First-principles data

InFeO3 (R3c, #161) (opposite spins on successive (0001) layers) was studied in LDA (remark: doubtful), where its largest spin moment on one atom equals 3.364 μB and its energy relative to the ferromagnetic start equals 31.64 meV per Fe atom.
Within PBEsol, LiNbO3-type MnTiO3 (remark: not the ground state) is found to have a largest spin moment on one atom of 4.325 μB. In the lab, it shows an ordered moment of 3.9 μB (for Mn, 2 K, neutron diffraction).